Within DFT (LDA), Co2Al2Si (P-3m1) (+1% uniaxial strain along [0001]) is found to have a density of states within about 0.2 eV of the Fermi level of 0.585 states/eV per atom, an energy relative to the unstrained cell of 0.999 meV/atom and a uniaxial stress, positive in tension of 2.686 GPa. Mg5Se2Te3 (I-4m2) was studied in DFT (LDA), where its mean electronic relative permittivity equals 5.377, its long-wavelength refractive index (mean over directions) equals 2.319 and its birefringence (extraordinary less ordinary index) equals 0.004. Sn3S2Se2Te2 (P3m1) was studied in hybrid DFT (HSE06), where its theoretical band gap equals 0.0 eV. Sn2Cd2SSe3 (R3m) (lattice fixed to that of Sn2Ge2SSe3) was studied in hybrid DFT (HSE06), where its theoretical smallest direct gap equals 0.860 eV. hexagonal close-packed Pt was studied in hybrid DFT (HSE06) (remark: doubtful), where its density of states within about 0.2 eV of the Fermi level equals 1.045 states/eV per atom. Pb3SnSeTe3 (P4/mmm) was studied in PET-OMAD-S (machine-learned potential) (remark: without LO-TO splitting), where its highest zone-center phonon frequency equals 116 cm⁻¹. Within rev-vdW-DF2, AsSeCl (R3m) is found to have a density of 4.306 g/cm³, a mean distance to the nearest neighbour of 2.648 Å, a lattice constant a of 3.720 Å, a lattice constant c of 18.27 Å and a mean distance from the As site to its 6 nearest neighbours of 2.668 Å. Zr4As3PTe2Se2 (P1) was studied in DFT (r2SCAN), where its mean distance from P to its 6 nearest neighbours equals 2.734 Å. GaSb3Se4Te2 (R3m) was studied in MVS, where its theoretical band gap equals 0.2 eV. Within DFT (PBEsol), Rb3TeF (Pm-3m) (+2% equibiaxial strain in (001)) is found to have a lowest optical phonon at the zone centre (negative if imaginary) of 42.78 cm⁻¹. Within DFT (r2SCAN), MgZrIrCo (F-43m) (biaxially strained by +3% in the (110) plane, cell otherwise fixed) (remark: without LO-TO splitting) is found to have a highest zone-center phonon frequency of 298 cm⁻¹. As measured, MnNi3 (Pm-3m) has a volume of 11.60 Å³/atom (diffraction). Within HSE12, MnNi3 (R-3m) is found to have a volume of 12 Å³ per atom. Within SOGGA, Au3Ag4 (Immm) (+3.6% [010] uniaxial strain) is found to have a volume of 17 Å³ per atom. GeSi3C6 (Cm) (under an applied pressure of 5 GPa) was studied in DFT (PBEsol), where its density of states within about 0.2 eV of the Fermi level equals 0.164 states/eV per atom. Within DFT (r2SCAN), In2SbBi (I-42d) is found to have a volume of 37 Å³ per atom. InGa5P6 (R3) was studied in LDA+SOC, where its hole mass (harmonic mean over directions) equals 0.236 m_e. ScZn2SbO6 (R3) (+1.2% [0001] uniaxial strain) was studied in DFT (r2SCAN), where its lowest optical phonon at the zone centre (negative if imaginary) equals 98.95 cm⁻¹, its mean electronic relative permittivity equals 4.226, its long-wavelength refractive index (mean over directions) equals 2.056 and its birefringence (extraordinary less ordinary index) equals -0.020. PtPdSe4 (P-1) was studied in DFT (r2SCAN), where its theoretical band gap equals 0.0 eV. Within hybrid DFT (HSE06), Y5ScWO12 (P1) is found to have a mean distance from Y to its 6 nearest neighbours of 2.284 Å. Within evGW0@PBEsol, In2Ga4PAs5 (Pmm2) (-1.2% uniaxial strain along [001]) is found to have a theoretical smallest direct gap of 0.997 eV. Ti2TaWN4 (I4/mmm) was studied in HISS+SOC, where its volume equals 10 Å³ per atom. KLiTl2O2 (Cm) was studied in DFT (PBEsol), where its bulk modulus equals 22 GPa. Cr4N (Cmmm) was studied in SCAN+rVV10, where its density of states within about 0.2 eV of the Fermi level equals 1.098 states/eV per atom. Within DFT (PBEsol), TiSiC2 (R3m) (-1% biaxial strain in the (0001) plane) is found to have a theoretical band gap of 1.0 eV. TaCrSiC3 (P3m1) was studied in DFT (PBEsol), where its elastic constant C13 equals 121.1 GPa, its elastic constant C33 equals 338.2 GPa, its elastic constant C44 equals 37.62 GPa, its largest spin moment on one atom equals 1.256 μB, its Poisson's ratio (Hill average) equals 0.340 and its longitudinal speed of sound in a polycrystal equals 6.593 km/s. Within DFT (PBEsol), AlB4P4Sb (Imm2) is found to have a volume of 14 Å³ per atom. SrAu2 (Fd-3m) was studied in SevenNet-l3i5 (machine-learned potential), where its bulk modulus equals 65 GPa. Within vdW-DF3-opt1, Y2ScInN4 (P4/mmm) (+3% biaxial strain in the (001) plane, other dimensions held) is found to have a lowest optical phonon at the zone centre (negative if imaginary) of -224.0 cm⁻¹. GaAl3As3Sb (P3m1) (-2.4% equibiaxial strain in (0001)) was studied in GFN1-xTB (tight binding), where its energy relative to the unstrained cell equals 11.33 meV/atom and its mean in-plane stress, positive in tension equals -3.385 GPa. Within DFT (PBEsol), MgMnSn (P4/nmm) is found to have a lowest optical phonon at the zone centre (negative if imaginary) of 86.27 cm⁻¹. Pt3RhCu2Al6 (I4mm) was studied in DFT (r2SCAN), where its formation energy equals -0.8 eV per atom. Hf2ZrRu3Fe3Si3 (Imm2) was studied in TM, where its volume equals 14 Å³ per atom.